Calculated properties

Calculations on ordered Ge$_{0.5}$Si$_{0.5}$O$_2$ (space group Cmmm, no. 65) (+2% uniaxial strain along [010]) with PET-MAD-S 1.6 (machine-learned potential) yield a lowest optical phonon at the zone centre (negative if imaginary) of 198.1 cm⁻¹.
With SevenNet-0 (machine-learned potential), we obtain for MgCdSi (space group I$\bar{4}$m2, no. 119) a lowest optical phonon at the zone centre (negative if imaginary) of 66.50 cm⁻¹.
With PET-OMat-S (machine-learned potential), we obtain for TaNbO4 (space group P-421m) a lowest optical phonon at the zone centre (negative if imaginary) of 107.9 cm⁻¹.
Calculations on YTiCoNi (space group Pmc2$_1$, no. 26) with SevenNet-0 (machine-learned potential) yield a lowest optical phonon at the zone centre (negative if imaginary) of 52.31 cm⁻¹.
Calculations on alpha-cristobalite SiO2 (space group P41212) with DFT-PBEsol yield a lowest optical phonon at the zone centre (negative if imaginary) of 43.92 cm⁻¹ and a mean electronic relative permittivity of 2.252. Experiment gives it an electronic permittivity of 2.21 (in the basal plane).
Calculations on LiCuI$_2$ (space group Pmn2$_1$, no. 31) with DFT-PBEsol yield a lowest optical phonon at the zone centre (negative if imaginary) of 29.54 cm⁻¹ and a mean electronic relative permittivity of 4.646.
With PET-OMat-S (machine-learned potential), we obtain for PdCo$_2$Ni (space group P2$_1$/m, no. 11) a lowest optical phonon at the zone centre (negative if imaginary) of 98.47 cm⁻¹.
Calculations on InAuO (space group P4/mmm, no. 123) with SevenNet-l3i5 (machine-learned potential) (remark: doubtful: it relaxed to a cell whose proportions differ from the given one's by over 8%) yield a lowest optical phonon at the zone centre (negative if imaginary) of -73.27 cm⁻¹.
With SevenNet-l3i5 (machine-learned potential), we obtain for Fe6Co5Pd (space group Pmmm) a lowest optical phonon at the zone centre (negative if imaginary) of 36.72 cm⁻¹.
Calculations on ordered In$_{0.75}$Ga$_{0.25}$N (space group P$\bar{4}$3m, no. 215) with DFT-PBEsol yield a lowest optical phonon at the zone centre (negative if imaginary) of 118.0 cm⁻¹.
Calculations on Pb3SnSTe3 (space group P4/mmm) with SevenNet-l3i5 (machine-learned potential) yield a lowest optical phonon at the zone centre (negative if imaginary) of -82.29 cm⁻¹.
With DFT-PBEsol, we obtain for hexagonal nickel selenide (at 2.5 GPa) a lowest optical phonon at the zone centre (negative if imaginary) of 106.2 cm⁻¹.